First-principles data

Within DFT-PBEsol, trigonal Ge6Pb2O (space group P-3m1) is found to have a theoretical density of 7.794 g/cc, an average nearest-neighbor distance of 2.466 Å, a lattice parameter a of 6.893 Å, a lattice constant c of 4.484 Å and a first-shell ⟨d⟩ at the Ge site of 2.316 Å. Ta4Fe5Ge (space group P4/mmm) (on the lattice of V4Fe5Ge) was studied in DFT-PBEsol, where its average DOS within approximately ±0.2 eV of the Fermi level equals 0.703 states/eV per atom, its spin polarization near EF equals 54.68 % and its maximum local spin moment equals 0.818 μ_B. orthorhombic La4PtSeS2 (space group Imma) (ordered Imma structure with 62% unlike-atom pairs) was studied in DFT-PBEsol, where its longitudinal wave velocity of the polycrystalline aggregate equals 4.185 km/s, its speed of sound (shear waves, polycrystal) equals 2.174 km/s and its ΘD (elastic) equals 244.8 K. Within r²SCAN-L, orthorhombic LaNiO3 (space group Imma) is found to have an average DOS within approximately ±0.2 eV of the Fermi level of 0.308 states/eV per atom. Within PET-OMAD-S (machine-learned potential), monoclinic Na2Sb2SeS3 (space group C2/m) is found to have a heat of formation of -0.66 eV/atom. Within DFT-r2SCAN, Pt2CoRu5Al8 (space group I4/mmm) (-1% biaxial strain in the (100) plane) is found to have a lattice constant c of 23.41 Å, a theoretical density of 9.290 g/cc, an average nearest-neighbor distance of 2.526 Å, a shortest Al–neighbor distance in the first coordination shell of 2.492 Å, a maximum first-shell bond length around aluminum of 3.200 Å and an out-of-plane strain normal to (100) of 0.666 %. Within DFT-PBEsol, rhombohedral In6O (space group R-3m) is found to have a volume of 30.4 Å^3/atom. Within BEEF-vdW, orthorhombic Ca2Y4Au4ZnAgIn6 (space group Imm2) is found to have an average DOS within approximately ±0.4 eV of the Fermi level of 0.411 states/eV per atom. Within DFT-PBEsol, Na3SiTe3 (space group C2/m) is found to have a heat of formation of -0.64 eV/atom. Cu5Sn (space group Cmmm) (at 8 GPa) was studied in DFT-PBEsol, where its volume equals 12.4 Å^3/atom. orthorhombic BaCu2Se2 (under biaxial strain of +1.5% in the (001) plane) was studied in DFT-PBEsol, where its CBM effective mass equals 0.14 m_0. fct CoPt (under biaxial strain of +3% in the (001) plane) was studied in rSCAN, where its average DOS within approximately ±0.2 eV of the Fermi level equals 0.896 states/eV per atom, its mean magnitude of the group velocity on the Fermi surface equals 3.890 10⁵ m/s, its spin polarization near EF equals -69.09 %, its maximum local spin moment equals 2.183 μ_B, its energy relative to the unstrained structure equals 23.48 meV atom⁻¹ and its mean in-plane normal stress in the tension-positive convention equals 8.656 GPa. Experiment gives CoPt (P4/mmm) an ordered moment of 1.7 μB (for Co, on a powder). tetragonal CrCo4 (space group I4/m) was studied in DFT (LDA), where its net magnetic moment μ equals 0.46 μB per atom. Within DFT-r2SCAN, orthorhombic indium(I) bromide (InBr) (space group Cmcm) (under biaxial strain of -4.5% in the (010) plane) is found to have a lowest zone-center optical phonon frequency (negative if imaginary) of 26.53 cm^-1. trigonal Hf2Sn3S4Se6 (space group P3m1) was studied in TASK, where its calculated smallest direct gap equals 1.822 eV. Mg6Co4ZnCdSi4 (space group Cm) was studied in DFT-PBEsol, where its volume equals 15.1 Å^3/atom. rhombohedral strontium hexafluorozirconate (SrZrF6) (space group R-3) was studied in r²SCANh, where its calculated smallest direct gap equals 8.938 eV. Ti5Co4Al (space group P4/mmm) was studied in PET-OMat-S (machine-learned potential), where its volume equals 13.9 Å^3/atom. rhombohedral Ta3WSe6 (space group R3) was studied in DFT-PBEsol, where its volume equals 19.7 Å^3/atom. triclinic C6H16CoN10O8 (space group P-1) was studied in HSE06+D3, where its lattice parameter a equals 6.062 Å, its unit cell dimension b equals 6.435 Å, its lattice constant c equals 9.442 Å, its theoretical density equals 1.968 g/cc, its average nearest-neighbor distance equals 1.148 Å and its shortest O–neighbor distance in the first coordination shell equals 0.973 Å. orthorhombic Zr2Ru3PtSi2Ge (space group Amm2) was studied in BEEF-vdW, where its heat of formation equals -0.69 eV/atom. hexagonal Ti3Co2Al3 (space group P-62m) was studied in DFT-r2SCAN, where its heat of formation equals -0.45 eV/atom. Sr2Cr2O5 (space group Pmmm) (spins alternating (001) planes) was studied in PBEsol+U+SOC (remark: doubtful), where its average DOS within approximately ±0.2 eV of the Fermi level equals 0.243 states/eV per atom and its maximum local spin moment equals 3.172 μ_B. Within WC, monoclinic Mg2HgO3 (space group P2/m) (cell parameters taken from Mg2CdO3) is found to have an average DOS within approximately ±0.4 eV of the Fermi level of 0.131 states/eV per atom. orthorhombic Mg2Y3In (space group Cmmm) was studied in DFT-PBEsol, where its volume equals 26.1 Å^3/atom. Within MACE-MPA-0 (machine-learned potential), orthorhombic RuCo2NiIrAl5 (space group Amm2) is found to have a bulk modulus B of 200 GPa. Within r²SCAN+D3(BJ), triclinic pentacene (C22H14) (space group P-1) (at 0.5 gigapascals) (remark: doubtful: the cell isn't fully relaxed) is found to have a calculated band-gap energy of 0.54 eV. Measurements on C22H14 (P-1) at ambient pressure find an optical gap of 1.78 eV (10 K, reflectance and transmission). Within DFT-r2SCAN, D022 VPt3 (space group I4/mmm) (AFM stacking of FM (101) layers) is found to have a net magnetic moment μ of 0.00 μB per atom. Measurements on VPt3 (I4/mmm) find a saturation moment per atom of 0.025 μB (4.2 K, high-field magnetization to 150 kOe). Ru9Ni (space group P-6m2) was studied in TPSS, where its average DOS within approximately ±0.2 eV of the Fermi level equals 0.912 states/eV per atom. rhombohedral MnZn3Te4 (space group R3m) (↑↑↓) was studied in DFT-HSE06, where its calculated band-gap energy equals 2.30 eV. Within DFT-PBEsol, hexagonal Rb2NaBi (space group P63/mmc) (cell parameters taken from K2NaBi) is found to have a VRH shear modulus G of 9.17 GPa, an E_VRH of 23.48 GPa, a c11 of 31.57 GPa, a c12 of 11.80 GPa, a c13 of 9.59 GPa and a c33 of 34.90 GPa. trigonal Zr6Ge2N (space group P-31m) (under biaxial strain of -1% in the (11-20) plane) was studied in DFT-PBEsol, where its average DOS within approximately ±0.2 eV of the Fermi level equals 0.761 states/eV per atom, its energy relative to the unstrained structure equals 1.375 meV atom⁻¹ and its mean in-plane normal stress in the tension-positive convention equals -1.221 GPa.